First-principles data

Compound	Symmetry	Case	Functional	Cell volume per atom [Å3/atom]	lab value
Cs2LiYI6	Fm-3m	-1% uniaxial strain along [110]	B1WC	41	-
PtS<sub>4</sub>Zr	P2/m, no. 10	-	HSE06+D3	21	-
C<sub>10</sub>H<sub>12</sub>N<sub>2</sub>	P2<sub>1</sub>/c, no. 14	at 2 GPa	PET-OMat-S+D3(BJ) (machine-learned potential)	8	C10H12N2 (P21/c) at ambient pressure: volume 9.28 Å³/atom (298 K, diffraction)
Sn5CdTe6	C2/m	-	PET-OMat-S (machine-learned potential)	32	-
BiLi	P6<sub>3</sub>/mmc, no. 194	-	GGA-PBEsol	22	-
Cd<sub>2</sub>HgS<sub>2</sub>Te	Cm, no. 8	-	Stillinger-Weber (force field)	28	-
BiZnPTe	R-3m	-1% biaxial strain in the (0001) plane	rev-vdW-DF2	26	-
pentacopper silicide	P-62m, no. 189	-	r²SCAN	12	-
BaIO<sub>6</sub>Tl	P312, no. 149	-	MACE-MPA-0 (machine-learned potential)	18	-
AgCuGa<sub>4</sub>Ni<sub>6</sub>	I4/mmm, no. 139	-	HSE	12	-
Cd<sub>3</sub>Se<sub>4</sub>Sn	I-42m, no. 121	-	GGA-PBEsol	30	-
Cd<sub>3</sub>SSe<sub>6</sub>Zn<sub>4</sub>	Cm, no. 8	+0.75% uniaxial strain along [010]	PET-OMat-S (machine-learned potential)	26	-
Ag<sub>3</sub>F<sub>3</sub>O<sub>3</sub>Te	R3, no. 146	-	r2SCAN-L	14	-
BiTaTi<sub>2</sub>Zr<sub>4</sub>	Amm2, no. 38	-	r2SCAN+SOC	21	-
Au<sub>2</sub>Nb<sub>3</sub>V	C2/m, no. 12	-	r²SCAN	17	-
Ta5Nb3Mn4In4	I4mm	-	LDA	16	-
MnNi5	P-62m	-	r²SCAN	11	-
C<sub>2</sub>H<sub>2</sub>N<sub>6</sub>O<sub>4</sub>	P2<sub>1</sub>/c, no. 14	at 3 GPa	HSE06+D3(BJ)	10	C2H2N6O4 (P21/c) at ambient pressure: volume 11.47 Å³/atom (293 K, diffraction)
Ag8CuSn3	P3m1	at 0.5 GPa	HSE06+D3(BJ)	18	-
CoRuSc<sub>4</sub>	I422, no. 97	at 6 GPa	GGA-PBEsol	18	-
Gd2S3-type yttrium oxide	Pnma, no. 62	-	PET-OMat-S (machine-learned potential)	13	Y2O3 (Ia-3): volume 14.89 Å³/atom (diffraction)
S<sub>3</sub>SeTe<sub>4</sub>Ti<sub>4</sub>	Cm, no. 8	-	r2SCAN+D3(BJ)	24	-
Al2TiO5	Pnnm	-	rigid-ion Morse (force field)	12	-
cubic antiperovskite Ca<sub>3</sub>GeO	-	+1% biaxial strain in the (001) plane	r²SCAN	21	unstrained Ca3GeO (Pm-3m): volume 21.14 Å³/atom (diffraction)